Q: What does GGA-PBEsol give for intermetallic MnRh2Al3 in P4/mmm (ε_biax = -1.5% in the (001) plane) (remark: without LO-TO splitting)?
A: The ω_max(Γ) is 408 cm^-1.

Task: estimate the r²SCAN result for HfAuAl in P63/mmc (remark: without LO-TO splitting).
Answer: ω_max(Γ) 331 cm^-1

Task: estimate the GGA-PBEsol result for geikielite (magnesium metatitanate) in R-3 (remark: without LO-TO splitting).
Answer: ω_max(Γ) 702 cm^-1
Experiment gives it a highest zone-centre phonon of 714 cm⁻¹ (powder, 293 K, Raman spectroscopy).

Q: What does HSE give for the indium manganese mercury fluoride In2MnHgF6 in Fm-3m (remark: without LO-TO splitting)?
A: The ω_max(Γ) is 598 cm^-1.

Task: estimate the GGA-PBEsol result for Au2PRbS4 in I222 (remark: without LO-TO splitting).
Answer: ω_max(Γ) 513 cm^-1

Task: estimate the PET-OMat-S (machine-learned potential) result for CoPS in Pmn21 (+2% uniaxial strain along [100], other dimensions held) (remark: without LO-TO splitting).
Answer: ω_max(Γ) 435 cm^-1

Task: estimate the MACE-MPA-0 (machine-learned potential) result for SrMgBeN2 in I4mm (remark: without LO-TO splitting).
Answer: ω_max(Γ) 1283 cm^-1

Q: What does r²SCAN give for MgO8P4 in P-1 (remark: without LO-TO splitting)?
A: The ω_max(Γ) is 1116 cm^-1.

Q: What does GGA-PBEsol give for the gallium aluminum nitride GaAl2N3 in I-4m2 (+1.6% axial strain in the [100] direction) (remark: without LO-TO splitting)?
A: The ω_max(Γ) is 752 cm^-1.

Task: estimate the r²SCAN+D3(BJ) result for TiSe2Cl2 in P-1 (on the lattice of ZrSe2Cl2) (remark: without LO-TO splitting).
Answer: ω_max(Γ) 345 cm^-1

Q: What does r²SCAN give for InSb in I4/m (remark: without LO-TO splitting)?
A: The ω_max(Γ) is 105 cm^-1.
Measurements on InSb (zinc blende, F-43m) find a highest zone-centre phonon of 180 cm⁻¹ (Raman spectroscopy).

Task: estimate the GGA-PBEsol result for intermetallic BaLaAu2Sn2 in P-3m1 (+1.5% axial strain in the [0001] direction) (remark: without LO-TO splitting).
Answer: ω_max(Γ) 156 cm^-1